Computed values

Al2 Mo1 Ti3 (P-3m1, trigonal) was studied in GGA-PBEsol, where its heat of formation equals -0.4 eV/atom.
Fe5Al3 (Im-3m) (-1% biaxial strain in the (001) plane) was studied in LDA, where its strain-induced change in total energy equals 2.315 meV/atom and its avg. in-plane stress (+ = tension) equals -3.477 GPa.
Mn6 S4 Se1 Te1 (Cm, monoclinic) ([001] axis strained uniaxially by +1%) was studied in GGA-PBEsol (remark: not the ground state), where its V/N equals 22 A^3/atom.
Hf2 Se7 Sr3 (I4/mmm, tetragonal) was studied in PET-OMat-S (machine-learned potential), where its heat of formation equals -1.5 eV/atom.
Mo1 O6 Ta2 (P-31m, trigonal) was studied in MACE-MPA-0 (machine-learned potential), where its GH equals 55.47 GPa, its E_VRH equals 150.2 GPa, its elastic tensor component C11 equals 275.2 GPa, its elastic tensor component C12 equals 146.5 GPa, its elastic tensor component C13 equals 147.4 GPa and its elastic tensor component C33 equals 171.1 GPa.
Ni1 Sb2 U1 (P4/nmm, tetragonal) was studied in GGA-PBEsol (remark: not the ground state), where its lattice parameter a equals 4.298 angstrom, its lattice parameter c equals 8.911 angstrom, its volumetric mass density equals 10.90 g/cm^3 and its avg. NN distance rNN equals 2.793 angstrom. Experiment gives it a = 4.322, c = 9.081 Å.
Within PBEsol+D3(BJ), Ag3 Cd1 (Cmcm, orthorhombic) (remark: doubtful: it includes the strain energy of another functional's geometry) is found to have a relative energy vs. the Pm-3m polymorph of 13.33 meV/atom.
Within LDA, Ni3AgSb2Bi (Cm) (-1.5% uniaxial strain along [001]) is found to have a near-Fermi-level density of states (DOS, window half-width ≈ 0.2 eV) of 0.441 states/eV per atom.
Within HSE, Ag2 As1 Ca3 P3 (Cm, monoclinic) is found to have a heat of formation of -0.7 eV/atom.
Mn2PbAl (P4/mmm) was studied in HSE, where its calculated energy gap equals 0.0 eV.
O6 Sb1 Sr1 V1 (P-1, triclinic) (P-1-ordered, unlike-pair fraction 67%) was studied in revTPSS (remark: doubtful: it includes the strain energy of another functional's geometry), where its heat of formation equals -2.1 eV/atom.
Within GGA-PBEsol, Hf1 Nb2 Si8 Ti1 (P2, monoclinic) is found to have a V/N of 15 A^3/atom.
Within HSEsol, Cu2 O2 Sr1 (I41/amd, tetragonal) ([110] axis strained uniaxially by +2.25%) is found to have a calculated energy gap of 3.1 eV. In experiments on Cu2 O2 Sr1 (I41/amd), the band gap is 3.2 eV (p-type).
Within SevenNet-0+D3(BJ) (machine-learned potential), Na4SrTe2F2 (P4/mmm) is found to have a heat of formation of -1.6 eV/atom.
C1 Cl1 F3 (Cmc21, orthorhombic) (at 4 GPa) was studied in HSE06+D3, where its calculated energy gap equals 8.8 eV.
Y2Ag6Al (C2/m) was studied in SG4, where its V/N equals 20 A^3/atom.
Al1 C2 Cr2 Ti1 (P63/mmc, hexagonal) ([0001] axis strained uniaxially by +2%) was studied in HSE, where its net magnetic moment μ equals 0.7 μ_B/atom.
Within LDA, CsRbPdC2 (P3m1) is found to have a heat of formation of 0.1 eV/atom.
B1 In1 Sb2 (R3m, rhombohedral) was studied in PET-OMat-S (machine-learned potential), where its lowest zone-center optical phonon frequency (negative if imaginary) equals 35.72 cm^-1.
Within GGA-PBEsol, Co1 Hf3 Ni2 Si3 (P3m1, trigonal) ([0001] axis strained uniaxially by +3%) is found to have a V/N of 16 A^3/atom.
Within GGA-PBEsol, Ba1 Hg1 Na1 Sb1 (F-43m, cubic) is found to have a bulk modulus B of 29 GPa.
Rb4BeAsP (Cm) was studied in r²SCAN+D3(BJ)-ATM (remark: doubtful: it includes the strain energy of another functional's geometry), where its energy relative to the R3m ordering equals -0.510 meV/atom.
Within SCAN+rVV10, P (P42/mnm, tetragonal) is found to have a V/N of 19 A^3/atom. Measurements on P (Cmce) find a volume of 19.03 Å³/atom (293 K, diffraction).
Within LDA, Bi1 La1 Ni1 (P63/mmc, hexagonal) is found to have a near-Fermi-level density of states (DOS, window half-width ≈ 0.2 eV) of 0.529 states/eV per atom.
Ge1 Nb1 O4 (Cmmm, orthorhombic) (+2% biaxial strain in (001), no Poisson relaxation) was studied in r²SCAN, where its near-Fermi-level density of states (DOS, window half-width ≈ 0.2 eV) equals 0.248 states/eV per atom and its avg. in-plane stress (+ = tension) equals 10.53 GPa.
F2 O6 Sb2 Ti1 (P-3m1, trigonal) was studied in GW (G0W0 from r²SCAN), where its calculated energy gap equals 3.6 eV.
Cr3 V2 (I4/mmm, tetragonal) ((001) plane strained biaxially by -3%) was studied in LAK, where its near-Fermi-level density of states (DOS, window half-width ≈ 0.2 eV) equals 0.631 states/eV per atom.
Within PBEsol+DMFT, Co6CuNi5 (Immm) is found to have a largest persistent d-electron local moment in the paramagnet of 1.188 μB, a largest instantaneous d-electron local moment of 1.721 μB and a quasiparticle mass enhancement factor m*/mb of 2.738.
Within GGA-PBEsol, K1 O1 (Cmce, orthorhombic) ([100] axis strained uniaxially by -0.75%) (remark: doubtful) is found to have a hole effective mass (harmonic mean over directions) of 3.742 m₀.
Mn3Si (Fm-3m) (+1% uniaxial strain along [111]) was studied in GGA-PBEsol (remark: doubtful), where its V/N equals 11 A^3/atom. In experiments on unstrained Mn3Si (Fm-3m), the volume is 11.71 Å³/atom (diffraction).
SrCaMg2Ag4 (Pmm2) was studied in r²SCAN-L, where its near-Fermi-level density of states (DOS, window half-width ≈ 0.2 eV) equals 0.470 states/eV per atom.
Within GGA-PBEsol, Ag6 Rh1 (I4/mmm, tetragonal) is found to have a heat of formation of 0.1 eV/atom.